| compound | symmetry | case | expt. | functional | remark | result |
|---|---|---|---|---|---|---|
| Sc5Au | C2/m | - | - | DFT-r2SCAN | - | ⟨d⟩ from the Au site to its 8 NNs 2.891 Å |
| Rb4HCl2Br | P2/m | - | - | GW (G0W0@HSE06) | - | calculated min. direct gap 6.530 eV |
| BaBe2P2 | I4/mmm | - | - | DFT-PBEsol | - | enthalpy of formation -0.76 eV atom⁻¹ |
| ScInS2 | R3m | - | - | PET-OMAD-S (machine-learned potential) | - | enthalpy of formation -1.35 eV atom⁻¹ |
| KMgBiBr6 | P312 | - | - | DFT-r2SCAN | without LO-TO splitting | highest Γ-point phonon frequency 232 1/cm |
| ordered Ga0.75Al0.25P0.5As0.5 | R3m | biaxial ε∥ = +3%, (11-20) plane | - | DFT-r2SCAN | - | strain component in the direction normal to (11-20) -1.358 % |
| ZnN6 | C2 | +3% axial strain in the [100] direction | - | DFT-r2SCAN | without LO-TO splitting | highest Γ-point phonon frequency 2233 1/cm |
| Ag9Pt | P4/mmm | - | - | DFT-PBEsol | - | frequency of the lowest Γ-point optical mode (negative values denote imaginary frequencies) 32.75 1/cm |
| TiFeIrIn | F-43m | - | - | DFT-HSE06 | - | frequency of the lowest Γ-point optical mode (negative values denote imaginary frequencies) 195.6 1/cm |
| CdYAuGa | F-43m | - | - | PET-OMat-S (machine-learned potential) | - | bulk modulus 73 GPa |
| NiNb2O6 | C2/m | - | - | DFT-PBEsol | - | ⟨d⟩ from the Nb site to its 4 NNs 1.891 Å |
| Cd3In2GaP3Se3 | Cm | at a pressure of 1 GPa | - | mTASK | - | calculated E_gap 1.95 eV |
| ordered Cd0.5Zn0.5Se | R3m | +2% biaxial strain in (0001), no Poisson relaxation | - | SevenNet-l3i5 (machine-learned potential) | - | total energy per atom referenced to zero strain 7.144 meV atom⁻¹; mean biaxial stress (tension positive) 2.064 GPa |
| Hf4C2AsSe | P-6m2 | - | - | DFT-r2SCAN | - | atomic volume 15.8 Å3/atom |
| LiPd2Sn | Fm-3m | - | - | HISS+SOC | - | calculated E_gap 0.00 eV |
| AlZnSn | P63mc | - | - | DFT-PBEsol | - | ρ0 × λ (∥ c) 11.92 10⁻¹⁶ Ω m² |
| CaMg3Zn | I4mm | - | - | DFT-r2SCAN | - | atomic volume 24.9 Å3/atom |
| ZrCoCuZn | F-43m | - | - | DFT-PBEsol | - | frequency of the lowest Γ-point optical mode (negative values denote imaginary frequencies) 127.9 1/cm |
| CsPbI3 | R-3c | - | - | DFT-HSE06 | - | mass density 4.777 g cm⁻³; mean distance to the closest neighbouring atom 3.348 Å; lattice constant a 9.009 Å; c-axis length 21.39 Å; ⟨d⟩ from the I site to its 2 NNs 3.209 Å |
| Zn2GaAl3O8 | R-3m | - | - | r2SCAN+D4 | doubtful | hole conductivity effective mass (directional harmonic mean) 0.915 m_0 |
| PbHg4S5 | Imm2 | - | - | DFT-HSE06 | - | enthalpy of formation -0.26 eV atom⁻¹ |
| Au2SiS3 | Cc | in the Au2GeS3 lattice | - | DFT-PBEsol | - | mean distance to the closest neighbouring atom 2.214 Å; ⟨d⟩ from the Si site to its 4 NNs 2.194 Å |
| LiRh2In | Fm-3m | - | - | PET-OMat-S (machine-learned potential) | - | frequency of the lowest Γ-point optical mode (negative values denote imaginary frequencies) 135.6 1/cm |
| kesterite Cu2ZnSnS4 | - | +3% axial strain in the [001] direction | unstrained Cu2ZnSnS4 (I-4): volume 20.02 Å³/atom (293 K, diffraction) | DFT-PBEsol | - | atomic volume 19.5 Å3/atom |
| Hf2PdAg3 | P4mm | - | - | DFT-PBEsol | - | electron-phonon resistivity at 300 K 36.2 μΩ cm |
| NbMo3 | Immm | - | - | DFT-PBEsol | - | ν_VRH 0.310; polycrystalline longitudinal elastic wave velocity vl 6.359 km s⁻¹; transverse acoustic velocity vT in polycrystalline form 3.338 km s⁻¹; θD^el 442.9 K |
| Ni2InF8 | C2/m | - | - | DFT-HSE06 | not the ground state | near-Fermi-level density of states (DOS, window half-width ≈ 0.4 eV) 0.185 states/eV per atom; near-EF spin polarization 100 %; largest on-site spin moment 1.449 μB |
| CaSrAgGa | F-43m | - | - | PBEsol+SOC | - | calculated E_gap 0.00 eV |
| Pt5In | P-62m | -1.6% biaxial strain in the (0001) plane | - | DFT-r2SCAN | - | frequency of the lowest Γ-point optical mode (negative values denote imaginary frequencies) 45.95 1/cm |
| Ni5Sn | C2/m | - | - | DFT-HSE06 | - | bulk modulus 190 GPa |
| Bi2O2S | P-3m1 | biaxial ε∥ = -2%, (0001) plane | - | PET-OMat-S (machine-learned potential) | without LO-TO splitting | highest Γ-point phonon frequency 374 1/cm |
| ordered Hg0.2Cd0.8S0.2Te0.8 | R3m | biaxial ε∥ = +1.6%, (0001) plane | - | DFT-PBEsol | - | atomic volume 32.8 Å3/atom |